First-principles data

1. C6H9BrN2O6P2 (space group P-1, triclinic): r2SCAN+rVV10 shear modulus 9.5 GPa, E-modulus 24.6 GPa, Poisson ratio 0.29, density 2.07 g/cm³, bulk modulus (K) 18.0 GPa, universal anisotropy index A^U 5.5
2. IrGaSr3O7 (space group Cm, monoclinic): r2SCAN meta-GGA shear modulus 65.6 GPa, E-modulus 168 GPa, Poisson ratio 0.28, density 6.69 g/cm³, bulk modulus (K) 121 GPa, universal anisotropy index A^U 0.33
3. NiZr2P2 (space group P63/mmc, hexagonal): r2SCAN meta-GGA shear modulus 93.1 GPa, E-modulus 236 GPa, Poisson ratio 0.27, density 6.27 g/cm³, bulk modulus (K) 165 GPa, universal anisotropy index A^U 0.24
4. AuPd5P (space group P4/mmm, tetragonal): r2SCAN meta-GGA shear modulus 50.0 GPa, E-modulus 137 GPa, Poisson ratio 0.37, density 11.8 g/cm³, bulk modulus (K) 176 GPa, universal anisotropy index A^U 0.76
5. MoLa2Te3O12 (space group Pnma, orthorhombic): r2SCAN meta-GGA shear modulus 23.7 GPa, E-modulus 61.9 GPa, Poisson ratio 0.30, density 5.35 g/cm³, bulk modulus (K) 51.6 GPa, universal anisotropy index A^U 0.30
6. high-temperature monoclinic BiPO4: r2SCAN meta-GGA shear modulus 36.6 GPa, E-modulus 91.6 GPa, Poisson ratio 0.25, density 6.19 g/cm³, bulk modulus (K) 54.8 GPa, universal anisotropy index A^U 2.6; vs expt.: density = 6.323 g/cm³; BiPO4 (P21/c): bulk modulus = 117 GPa (high-pressure powder X-ray diffraction)
7. ZrAg3Te4 (space group P-43m, cubic): r2SCAN+rVV10 shear modulus 4.3 GPa, E-modulus 12.1 GPa, Poisson ratio 0.40, density 6.07 g/cm³, bulk modulus (K) 19.5 GPa, universal anisotropy index A^U 4.2
8. Mo3Rb2O10 (space group C2/c, monoclinic): r2SCAN meta-GGA shear modulus 9.7 GPa, E-modulus 25.4 GPa, Poisson ratio 0.32, density 3.88 g/cm³, bulk modulus (K) 22.2 GPa, universal anisotropy index A^U 1.4
9. Y2Ni4ZnAs3 (space group P-4m2): r2SCAN meta-GGA shear modulus 55.3 GPa, E-modulus 146 GPa, Poisson ratio 0.32, density 7.51 g/cm³, bulk modulus (K) 136 GPa, universal anisotropy index A^U 0.45
10. Ba3SbBO3 (space group P63/mmc, hexagonal): r2SCAN+rVV10 shear modulus 29.2 GPa, E-modulus 73.5 GPa, Poisson ratio 0.26, density 5.04 g/cm³, bulk modulus (K) 48.6 GPa, universal anisotropy index A^U 0.21
11. Ag4MgSc3 (space group P4/mmm, tetragonal): r2SCAN meta-GGA shear modulus 32.7 GPa, E-modulus 86.7 GPa, Poisson ratio 0.32, density 6.28 g/cm³, bulk modulus (K) 82.4 GPa, universal anisotropy index A^U 1.5
12. AlMnTi (space group Amm2, orthorhombic): r2SCAN meta-GGA shear modulus 84.5 GPa, E-modulus 196 GPa, Poisson ratio 0.16, density 4.73 g/cm³, bulk modulus (K) 96.7 GPa, universal anisotropy index A^U 0.11
13. PtPdCaGe2 (space group I-4m2, tetragonal): r2SCAN meta-GGA shear modulus 25.3 GPa, E-modulus 70.1 GPa, Poisson ratio 0.38, density 8.59 g/cm³, bulk modulus (K) 99.1 GPa, universal anisotropy index A^U 3.3
14. CrW2Se4S2 (space group Pc): r2SCAN+rVV10 shear modulus 35.1 GPa, E-modulus 85.5 GPa, Poisson ratio 0.22, density 7.58 g/cm³, bulk modulus (K) 39.0 GPa, universal anisotropy index A^U 4.4
15. Ag5Sr (space group P6/mmm, hexagonal): r2SCAN meta-GGA shear modulus 23.9 GPa, E-modulus 64.3 GPa, Poisson ratio 0.35, density 8.02 g/cm³, bulk modulus (K) 69.4 GPa, universal anisotropy index A^U 0.13; vs expt.: density = 8.16 g/cm³ (hexagonal)
16. ordered Ba0.5Sr1.5Au (space group C2/m, monoclinic): r2SCAN meta-GGA shear modulus 8.9 GPa, E-modulus 23.2 GPa, Poisson ratio 0.30, density 5.53 g/cm³, bulk modulus (K) 19.3 GPa, universal anisotropy index A^U 0.52
17. Ga2Pt2Ba (space group P21/c, monoclinic): r2SCAN meta-GGA shear modulus 23.3 GPa, E-modulus 63.6 GPa, Poisson ratio 0.37, density 9.67 g/cm³, bulk modulus (K) 76.0 GPa, universal anisotropy index A^U 1.3
18. Ni4Zr2HfSb4 (space group I-42m, tetragonal): r2SCAN meta-GGA shear modulus 69.5 GPa, E-modulus 175 GPa, Poisson ratio 0.26, density 8.17 g/cm³, bulk modulus (K) 119 GPa, universal anisotropy index A^U 0.04
19. Al2PtRu (space group P4/mmm, tetragonal): r2SCAN meta-GGA shear modulus 105 GPa, E-modulus 271 GPa, Poisson ratio 0.29, density 10.6 g/cm³, bulk modulus (K) 217 GPa, universal anisotropy index A^U 0.25
20. Rh2CaAs2 (space group P4/nmm, tetragonal): r2SCAN meta-GGA shear modulus 34.5 GPa, E-modulus 95.0 GPa, Poisson ratio 0.38, density 7.34 g/cm³, bulk modulus (K) 127 GPa, universal anisotropy index A^U 0.35
21. W2Nb3B6 (space group Cmmm, orthorhombic): r2SCAN meta-GGA shear modulus 210 GPa, E-modulus 514 GPa, Poisson ratio 0.23, density 10.3 g/cm³, bulk modulus (K) 312 GPa, universal anisotropy index A^U 0.13
22. Sn8Ba3Li4 (space group C2/m, monoclinic): r2SCAN meta-GGA shear modulus 22.3 GPa, E-modulus 54.7 GPa, Poisson ratio 0.22, density 5.39 g/cm³, bulk modulus (K) 32.9 GPa, universal anisotropy index A^U 0.37
23. bastnäsite (CeCO3F): r2SCAN+U shear modulus 47.8 GPa, E-modulus 125 GPa, Poisson ratio 0.31, density 5.09 g/cm³, bulk modulus (K) 110 GPa, universal anisotropy index A^U 0.70; vs expt.: density = 5 g/cm³ (bastnasite, natural mineral, specific gravity, Ce partly replaced by other rare earths)
24. Cu3Si (space group Pmmm, orthorhombic): r2SCAN meta-GGA shear modulus 39.9 GPa, E-modulus 110 GPa, Poisson ratio 0.38, density 7.72 g/cm³, bulk modulus (K) 157 GPa, universal anisotropy index A^U 2.4